When CoNi3Cu8 in Pm-3m (-1.2% biaxial strain in the (110) plane) is calculated with SevenNet-l3i5 (machine-learned potential), the average volume per atom is 13.6 Å3/atom.

When HfNb3O8 in Cmmm (+0.8% uniaxial strain along [100]) is calculated with DFT (PBEsol), the average volume per atom is 11.9 Å3/atom.

When In4GaBi5 in R3m is calculated with PBE+D3(BJ), the average volume per atom is 37.7 Å3/atom.

When AgSbSe2 in R-3m is calculated with PET-MAD-S 1.6 (machine-learned potential), the average volume per atom is 23.9 Å3/atom.

When Ca2MoO6Zn in I4/m is calculated with r2SCAN meta-GGA, the average volume per atom is 11.7 Å3/atom.

We ran MACE-MPA-0 (machine-learned potential) on Al3La2O9Y in Cmmm (-0.8% biaxial strain in the (001) plane) and found that its average volume per atom is 10.7 Å3/atom.

We ran r2SCAN meta-GGA on AlAs2In5P4 in P3m1 and found that its average volume per atom is 25.7 Å3/atom.

When CoNiSi2 in P21 (-3.6% uniaxial strain along [100]) is calculated with PET-OMAD-S (machine-learned potential), the average volume per atom is 10.7 Å3/atom.

We ran r2SCAN meta-GGA on CMoNNb in P3m1 and found that its average volume per atom is 10.8 Å3/atom.

When Na3PS2Se2 in Fmm2 is calculated with DFT (PBEsol), the average volume per atom is 22.3 Å3/atom.

As measured, unstrained AlO4Ta (C2/m) has a volume of 11.73 Å³/atom (diffraction). When AlO4Ta in C2/m (+0.75% biaxial strain in the (001) plane) is calculated with DFT (PBE), the average volume per atom is 12.2 Å3/atom.

In experiments on O3W (P21/c), the volume is 13.22 Å³/atom (diffraction). When monoclinic O3W in P21/c is calculated with DFT (PBE), the average volume per atom is 14.3 Å3/atom.

Experiment gives unstrained AgBiSe2 (R-3m) a volume of 24.77 Å³/atom (diffraction). We ran MACE-MPA-0 (machine-learned potential) on rhombohedral AgBiSe2 in R-3m (+2.4% uniaxial strain along [11-20]) and found that its average volume per atom is 25.5 Å3/atom.

We ran DFT (PBEsol) on CCrMo2N2 in Imm2 and found that its average volume per atom is 9.6 Å3/atom.

We ran DFT (PBEsol) on AgTaW3 in Cm and found that its average volume per atom is 16.2 Å3/atom.

We ran DFT (PBEsol) on Al7Ni in I4/mmm and found that its average volume per atom is 15.0 Å3/atom.

When ordered Ta1.5Nb1.5Br8 in Cm (+0.5% biaxial strain in the (001) plane) is calculated with PBE+D3(BJ), the average volume per atom is 25.4 Å3/atom.

We ran PET-OMat-S (machine-learned potential) on ordered Sc0.5Al0.25Ga0.25N in P3m1 (-3.6% uniaxial strain along [1-100]) and found that its average volume per atom is 12.7 Å3/atom.

We ran DFT (PBE) on ordered CdS0.5Se0.5 in Cm (Cm order with 56% unlike pairs) and found that its average volume per atom is 27.9 Å3/atom.

We ran PET-OMAD-S (machine-learned potential) on HfMoN2 in P-6m2 (at 15 GPa) and found that its average volume per atom is 10.2 Å3/atom.

As measured, FePt (P4/mmm) has a volume of 13.80 Å³/atom (diffraction). We ran DFT (PBE) on FePt in R-3m and found that its average volume per atom is 14.1 Å3/atom.

We ran DFT (PBE) on Cd2Ni8TbTm in R3m and found that its average volume per atom is 14.3 Å3/atom.

When NbP in I41md is calculated with PET-OMat-S (machine-learned potential), the average volume per atom is 16.2 Å3/atom.

We ran DFT (PBE) on N2O3Ti3 in Cm (-1% biaxial strain in the (010) plane) and found that its average volume per atom is 11.5 Å3/atom.

We ran DFT (PBE) on NiPt3Si4 in Pm and found that its average volume per atom is 14.6 Å3/atom.

When Ni2O4Zn in Fd-3m is calculated with DFT (PBE), the average volume per atom is 10.1 Å3/atom.

When GeSc2SeTe3 in Imm2 (+1.6% uniaxial strain along [010]) is calculated with r2SCAN meta-GGA, the average volume per atom is 28.5 Å3/atom.

When CuNi5Sn6 in P-3m1 is calculated with PET-OMat-S (machine-learned potential), the average volume per atom is 17.7 Å3/atom.

In experiments on La2CuS4 (P21/c), the volume is 21.90 Å³/atom (diffraction). We ran DFT (PBE) on La2CuS4 in I4/mmm and found that its average volume per atom is 22.2 Å3/atom.

We ran DFT (PBE) on B2CaCo2 in Fddd and found that its average volume per atom is 12.2 Å3/atom.

When GaIn2O6Y in R3 is calculated with PET-OMat-S+D3(BJ) (machine-learned potential), the average volume per atom is 12.5 Å3/atom.

We ran DFT (PBE) on Al2LuO6Y in P-3m1 (-1% biaxial strain in the (0001) plane) and found that its average volume per atom is 11.5 Å3/atom.